DFT results

HSE06+D3 predicts that CdI2-type nickel dioxide (remark: doubtful: two programs disagree under rVV10) has a length of lattice vector c of 4.584 Å.
r²SCAN predicts that RuCoAg$_{2}$Al$_{6}$ intermetallic (space group P3m1) (-1.2% biaxial strain parallel to (10$\bar{1}$0)) has a length of lattice vector c of 10.24 Å, a theoretical density of 5.728 g/cm³, an avg. NN distance r$_{NN}$ of 2.477 Å, a minimum distance from Al to its nearest neighbors of 2.427 Å, a longest Al bond length in the first coordination shell of 2.845 Å and a lattice strain Δd/d$_{0}$ of the (10$\bar{1}$0) planes of 0.886 %.
r²SCAN gives the calcium palladium phosphide CaPdP (space group P6$_{3}$/mmc) (-2% biaxial strain parallel to (10$\bar{1}$0)) a length of lattice vector c of 8.216 Å, a theoretical density of 5.048 g/cm³, an avg. NN distance r$_{NN}$ of 2.585 Å, a minimum distance from Ca to its nearest neighbors of 3.088 Å, a longest Ca bond length in the first coordination shell of 3.163 Å and a lattice strain Δd/d$_{0}$ of the (10$\bar{1}$0) planes of 1.525 %.
r²SCAN gives Cr$_{5}$Ir intermetallic (space group P4/mmm) (-3% biaxial strain parallel to (100)) (remark: doubtful) a length of lattice vector c of 8.782 Å, a theoretical density of 9.718 g/cm³, an avg. NN distance r$_{NN}$ of 2.539 Å, a minimum distance from Ir to its nearest neighbors of 2.612 Å, a longest Ir bond length in the first coordination shell of 3.063 Å and a lattice strain Δd/d$_{0}$ of the (100) planes of 3.414 %.
HSE06 gives 6H-ZnS (space group P63mc) (+2% biaxial strain in the (10-10) plane) a length of lattice vector c of 19.17 Å, a theoretical density of 3.965 g/cm³, an avg. NN distance r$_{NN}$ of 2.354 Å, a minimum distance from S to its nearest neighbors of 2.354 Å, a longest S bond length in the first coordination shell of 2.381 Å and a lattice strain Δd/d$_{0}$ of the (10$\bar{1}$0) planes of -1.560 %. As measured, unstrained ZnS (6H, P63mc) has a = 3.82, c = 18.72 Å and a density of 4.099 g/cm³.
r²SCAN gives Ni$_{2}$AuIn intermetallic (space group P4/mmm) (-0.75% biaxial strain parallel to (100)) a length of lattice vector c of 3.558 Å, a theoretical density of 12.46 g/cm³, an avg. NN distance r$_{NN}$ of 2.669 Å, a minimum distance from In to its nearest neighbors of 2.669 Å, a longest In bond length in the first coordination shell of 2.836 Å and a lattice strain Δd/d$_{0}$ of the (100) planes of 0.805 %.
r²SCAN gives V2GaC (space group P63/mmc) (-1.2% biaxial strain in the (10-10) plane) a length of lattice vector c of 12.63 Å, a theoretical density of 6.580 g/cm³, an avg. NN distance r$_{NN}$ of 2.164 Å, a minimum distance from V to its nearest neighbors of 1.998 Å, a longest V bond length in the first coordination shell of 2.014 Å and a lattice strain Δd/d$_{0}$ of the (10$\bar{1}$0) planes of 0.734 %. When unstrained V2GaC (MAX phase, P63/mmc) is measured, a = 2.93, c = 12.84 Å. When unstrained V2GaC (P63/mmc) is measured, the density is 6.39 g/cm³ (theoretical density from lattice parameters).
r2SCAN+D3(BJ) predicts that C$_{10}$H$_{12}$N$_{2}$O$_{4}$ (space group P$\bar{1}$) (remark: doubtful) has a length of lattice vector c of 8.026 Å. When it is measured, a = 4.954, b = 6.419, c = 8.418 Å (single crystal, 294 K, single-crystal X-ray diffraction, on the paper's own axes).
r²SCAN gives the sodium beryllium arsenide NaBeAs (space group P6$_{3}$/mmc) (-2% biaxial strain parallel to (10$\bar{1}$0)) a length of lattice vector c of 8.711 Å, a theoretical density of 3.284 g/cm³, an avg. NN distance r$_{NN}$ of 2.475 Å, a minimum distance from As to its nearest neighbors of 2.177 Å, a longest As bond length in the first coordination shell of 2.203 Å and a lattice strain Δd/d$_{0}$ of the (10$\bar{1}$0) planes of 0.539 %. When unstrained NaBeAs (Ni2In type, P63/mmc) is measured, a = 3.82, c = 8.948 Å (X-ray diffraction) and the density is 3.16 g/cm³ (directly measured density).
r2SCAN+D3(BJ) gives the indium selenide In$_{3}$Se$_{4}$ (space group R$\bar{3}$m) (under uniaxial strain of -2.4% in the [1$\bar{1}$00] direction) a length of lattice vector c of 38.55 Å, a theoretical density of 6.275 g/cm³, an avg. NN distance r$_{NN}$ of 2.703 Å, a minimum distance from In to its nearest neighbors of 2.631 Å, a longest In bond length in the first coordination shell of 2.828 Å and a mean ε$_{trans}$ of 0.744 %. Experiment gives unstrained In3Se4 (layered rhombohedral, R-3m) a = 3.964, c = 39.59 Å.
r²SCAN predicts that WAl$_{5}$ intermetallic (space group R32) (+1% biaxial strain parallel to (10$\bar{1}$0)) has a length of lattice vector c of 13.26 Å, a theoretical density of 5.752 g/cm³, an avg. NN distance r$_{NN}$ of 2.729 Å, a minimum distance from W to its nearest neighbors of 2.734 Å, a longest W bond length in the first coordination shell of 2.846 Å and a lattice strain Δd/d$_{0}$ of the (10$\bar{1}$0) planes of -0.559 %. As measured, unstrained WAl5 (δ, hexagonal, P63) has a density of 5.71 g/cm³ (X-ray).
r2SCAN+D3(BJ) predicts that tetrafluorobenzene (space group P2$_{1}$/c) (remark: doubtful: two programs disagree under rVV10) has a length of lattice vector c of 6.117 Å. As measured, it has a = 4.472, b = 10.285, c = 6.342 Å (single crystal, 135 K, single-crystal diffraction, on the paper's own axes).
r²SCAN gives the manganese tungsten oxide Mn$_{3}$WO$_{6}$ (space group R$\bar{3}$) (under uniaxial strain of -1% in the [11$\bar{2}$0] direction) (remark: not the ground state) a length of lattice vector c of 10.49 Å, a theoretical density of 6.243 g/cm³, an avg. NN distance r$_{NN}$ of 1.971 Å, a minimum distance from O to its nearest neighbors of 1.930 Å, a longest O bond length in the first coordination shell of 2.368 Å and a mean ε$_{trans}$ of 0.409 %. In the lab, unstrained Mn3WO6 (R-3) shows a = 8.893, c = 10.478 Å (diffraction).
HSE06 predicts that Hg$_{2}$GeTe$_{4}$ (space group I$\bar{4}$) (-2% biaxial strain parallel to (100)) has a length of lattice vector c of 12.11 Å, a theoretical density of 7.124 g/cm³, an avg. NN distance r$_{NN}$ of 2.671 Å, a minimum distance from Te to its nearest neighbors of 2.599 Å, a longest Te bond length in the first coordination shell of 2.861 Å and a lattice strain Δd/d$_{0}$ of the (100) planes of 1.964 %.
HSE06 gives Rb3TcO4 (space group I-42m) (-1% uniaxial strain along [100]) a length of lattice vector c of 8.508 Å, a theoretical density of 4.011 g/cm³, an avg. NN distance r$_{NN}$ of 2.176 Å, a minimum distance from Rb to its nearest neighbors of 2.776 Å, a longest Rb bond length in the first coordination shell of 2.882 Å and a mean ε$_{trans}$ of 0.485 %.
HSE06 predicts that strontium peroxide (space group I4/mmm) (under uniaxial strain of +1% in the [100] direction) has a length of lattice vector c of 6.679 Å, a theoretical density of 4.717 g/cm³, an avg. NN distance r$_{NN}$ of 1.846 Å, a minimum distance from Sr to its nearest neighbors of 2.607 Å, a longest Sr bond length in the first coordination shell of 2.616 Å and a mean ε$_{trans}$ of -0.287 %. Experiment gives unstrained SrO2 (CaC2 type, I4/mmm) c = 6.59 Å. Experiment gives unstrained SrO2 (tetragonal, I4/mmm) a density of 4.78 g/cm³ (298 K).
r²SCAN predicts that CaPd$_{2}$SiP (space group I4mm) (under uniaxial strain of +1% in the [100] direction) has a length of lattice vector c of 9.863 Å, a theoretical density of 6.079 g/cm³, an avg. NN distance r$_{NN}$ of 2.497 Å, a minimum distance from Si to its nearest neighbors of 2.236 Å, a longest Si bond length in the first coordination shell of 2.452 Å and a mean ε$_{trans}$ of -0.269 %.
r²SCAN gives LuGa$_{2}$Al$_{2}$ intermetallic (space group I4/mmm) (+1% biaxial strain parallel to (001)) (remark: doubtful) a length of lattice vector c of 11.03 Å.
r²SCAN gives beta′-TaRu (+1% biaxial strain parallel to (100)) a length of lattice vector c of 3.431 Å, a theoretical density of 14.68 g/cm³, an avg. NN distance r$_{NN}$ of 2.756 Å, a minimum distance from Ru to its nearest neighbors of 2.756 Å, a longest Ru bond length in the first coordination shell of 3.431 Å and a lattice strain Δd/d$_{0}$ of the (100) planes of -0.933 %. In the lab, unstrained TaRu (L1_0, P4/mmm) shows a density of 14.83 g/cm³. In the lab, unstrained TaRu (P4/mmm) shows a = 3.155, c = 3.206 Å (diffraction).
HSE06+D3 gives GeBiSe$_{3}$ (space group R$\bar{3}$) (remark: doubtful: two programs disagree under rev-vdW-DF2) a length of lattice vector c of 20.94 Å.
HSE06 gives the sodium zinc arsenide NaZn$_{4}$As$_{3}$ (space group R$\bar{3}$m) (under uniaxial strain of -1.6% in the [11$\bar{2}$0] direction) a length of lattice vector c of 33.07 Å, a theoretical density of 5.179 g/cm³, an avg. NN distance r$_{NN}$ of 2.546 Å, a minimum distance from Zn to its nearest neighbors of 2.438 Å, a longest Zn bond length in the first coordination shell of 2.637 Å and a mean ε$_{trans}$ of 0.407 %. When unstrained NaZn4As3 (R-3m) is measured, a = 4.169, c = 32.86 Å (200 K, diffraction).
r²SCAN predicts that KGaGeO$_{4}$ (space group I$\bar{4}$) (under uniaxial strain of -2% in the [110] direction) has a length of lattice vector c of 22.86 Å, a theoretical density of 3.560 g/cm³, an avg. NN distance r$_{NN}$ of 1.878 Å, a minimum distance from Ge to its nearest neighbors of 1.719 Å, a longest Ge bond length in the first coordination shell of 1.804 Å and a mean ε$_{trans}$ of 0.743 %.
PBEsol predicts that Mn$_{5}$Fe$_{2}$Co$_{3}$ intermetallic (space group P4/mmm) (+1% biaxial strain parallel to (100)) has a length of lattice vector c of 14.14 Å, a theoretical density of 8.503 g/cm³, an avg. NN distance r$_{NN}$ of 2.421 Å, a minimum distance from Fe to its nearest neighbors of 2.411 Å, a longest Fe bond length in the first coordination shell of 2.417 Å and a lattice strain Δd/d$_{0}$ of the (100) planes of -1.157 %.
r²SCAN predicts that the lithium niobium oxide Li$_{7}$NbO$_{6}$ (space group R3) (-1% biaxial strain parallel to (11$\bar{2}$0)) has a length of lattice vector c of 14.41 Å, a theoretical density of 3.127 g/cm³, an avg. NN distance r$_{NN}$ of 1.903 Å, a minimum distance from O to its nearest neighbors of 1.843 Å, a longest O bond length in the first coordination shell of 2.079 Å and a lattice strain Δd/d$_{0}$ of the (11$\bar{2}$0) planes of 0.838 %.